Simulation summary

With rev-vdW-DF2, we obtain for ordered Ga0.625Al0.375Se0.875S0.125 [P3m1] (pressurized to 2 GPa) a volume of 23.2 Å³ per atom. Calculations on Fr3RbK2Bi2 [P3m1] with PET-MAD-S 1.6 (machine-learned potential) yield a volume of 52.9 Å³ per atom. Calculations on Rb2Al2PbSn [P4mm] with DFT (PBEsol) yield a volume of 32.1 Å³ per atom. With rev-vdW-DF2, we obtain for 1T-ZrS2 a volume of 22.4 Å³ per atom. Calculations on Nb2AlSn3 [Fdd2] with HSE06 hybrid DFT yield a volume of 21.7 Å³ per atom. With r2SCAN meta-GGA, we obtain for Ca2PdIrIn [Pmmm] a volume of 22.6 Å³ per atom. Calculations on Zn2SnPbAs4 [Ama2] with DFT (PBEsol) yield a volume of 25.7 Å³ per atom. With DFT (PBEsol), we obtain for Cu2GeSe3 [Cc] (-1% uniaxial strain along [100]) a volume of 21.2 Å³ per atom. In experiments on unstrained Cu2GeSe3 (Cc), the volume is 21.48 Å³/atom (293 K, diffraction). Calculations on FeCo4Ga3 [R-3m] (biaxial ε∥ = -2%, (0001) plane) with DFT (PBEsol) yield a volume of 11.0 Å³ per atom. Calculations on ordered Mo0.5W0.5Cr5 [P-1] with r2SCAN meta-GGA yield a volume of 12.1 Å³ per atom. Calculations on hexacelsian (BaAl2Si2O8) [P-3] with SevenNet-l3i5 (machine-learned potential) yield a volume of 15.1 Å³ per atom. In experiments on BaAl2Si2O8 (P21/c), the volume is 14.35 Å³/atom (diffraction). Calculations on Ti6Cd2C [Fm-3m] with DFT (PBEsol) yield a volume of 15.8 Å³ per atom. With DFT (PBEsol), we obtain for W2CrMo [P4/mmm] a volume of 14.5 Å³ per atom. Calculations on Si2CP4 [Aea2] with DFT (PBEsol) yield a volume of 19.7 Å³ per atom. With MACE-MPA-0+D3(BJ) (machine-learned potential), we obtain for ordered SnW0.5Mo0.5S4 [P3m1] (-1% strain applied along the [1-100] axis) a volume of 19.3 Å³ per atom. With DFT (PBEsol), we obtain for Al3B4N7 [R3m] (+0.5% strain applied along the [11-20] axis) a volume of 7.9 Å³ per atom.